Calculated properties

## α-silver orthovanadate
r2SCAN+D4 results
energy of formation: -1.28 eV per atom

## rock-salt zirconium carbide
GGA-PBEsol results
volume: 12.7 Å³ per atom
experiment: volume = 12.98 Å³/atom (298 K, diffraction)

## Ga4SnSe7 in Pc, #7
r2SCAN+rVV10 results
lattice constant a: 7.592 Å
lattice constant b: 6.676 Å
lattice constant c: 13.044 Å
cell angle β: 106.78 degrees
experiment: a = 7.577, b = 6.666, c = 13.023 Å (293 K, X-ray diffraction, on the paper's own axes)

## B1 silver chloride
vdW-DF2 results
lattice constant a: 5.785 Å
experiment: a = 5.54 Å